{"formula": "hexagonal ThGa2", "sg": "P6/mmm, #191", "xc": "LDA", "volume per atom [A^3/atom]": 21.1, "expt.": "volume = 22.17 Å³/atom (diffraction)"}
{"formula": "CdIn2SnSb4", "sg": "Cm", "case": "+0.75% biaxial strain in the (001) plane", "xc": "GGA-PBEsol", "volume per atom [A^3/atom]": 34.8}
{"formula": "moschelite (HgI)", "sg": "I4/mmm", "xc": "rev-vdW-DF2", "volume per atom [A^3/atom]": 36.0, "expt.": "volume = 34.92 Å³/atom (150 K, diffraction)"}
{"formula": "trigonal Rb2RuF6", "sg": "P-3m1, #164", "xc": "SevenNet-0 (machine-learned potential)", "volume per atom [A^3/atom]": 17.4}
{"formula": "tetragonal CrB", "sg": "I4_1/amd, #141", "case": "uniaxially strained by -1% along [100]", "xc": "CHGNet 0.3.0 (machine-learned potential)", "volume per atom [A^3/atom]": 8.3, "expt.": "unstrained CrB (Cmcm): volume = 8.55 Å³/atom (diffraction)"}
{"formula": "tetragonal Pb4C3Ge", "sg": "P-4m2, #115", "case": "biaxial ε∥ = +1%, (001) plane", "xc": "SevenNet-0 (machine-learned potential)", "remark": "doubtful: it relaxed to a cell whose proportions differ from the given one's by over 8%", "volume per atom [A^3/atom]": 22.6}
{"formula": "osbornite (TiN)", "case": "uniaxially strained by +0.8% along [111]", "xc": "PET-OMAD-S (machine-learned potential)", "volume per atom [A^3/atom]": 9.3, "expt.": "unstrained TiN (Fm-3m): volume = 9.51 Å³/atom (diffraction)"}
{"formula": "rhombohedral TaNbSi2", "sg": "R-3m, #166", "xc": "r²SCAN", "volume per atom [A^3/atom]": 16.9}
{"formula": "trigonal In2PAs", "sg": "P3m1, #156", "case": "uniaxially strained by -1.5% along [0001]", "xc": "PET-OMat-S (machine-learned potential)", "volume per atom [A^3/atom]": 27.8}
{"formula": "HfZrTiN3", "sg": "P3m1", "case": "+0.5% biaxial strain in the (0001) plane", "xc": "GGA-PBEsol", "volume per atom [A^3/atom]": 10.9}
{"formula": "tetragonal Na3V6N11", "sg": "P4bm, #100", "xc": "PET-MAD-S 1.6 (machine-learned potential)", "volume per atom [A^3/atom]": 14.2}
{"formula": "hexagonal WVS2Se2", "sg": "P-6m2, #187", "xc": "rev-vdW-DF2", "volume per atom [A^3/atom]": 18.9}
{"formula": "orthorhombic Sn2CO6", "sg": "C222, #21", "xc": "MACE-MPA-0+D3(BJ) (machine-learned potential)", "remark": "doubtful: it relaxed to a cell whose proportions differ from the given one's by over 8%", "volume per atom [A^3/atom]": 16.5}
{"formula": "γ-TiAl", "sg": "P4/mmm, #123", "case": "at 1.5 GPa", "xc": "GGA-PBE", "volume per atom [A^3/atom]": 16.0}
{"formula": "NbSiC2", "sg": "P3m1", "xc": "PET-OMat-S (machine-learned potential)", "volume per atom [A^3/atom]": 12.5}
{"formula": "orthorhombic InGaNAs", "sg": "Pmm2, #25", "xc": "MACE-MPA-0 (machine-learned potential)", "remark": "doubtful: it relaxed to a cell whose proportions differ from the given one's by over 8%", "volume per atom [A^3/atom]": 19.0}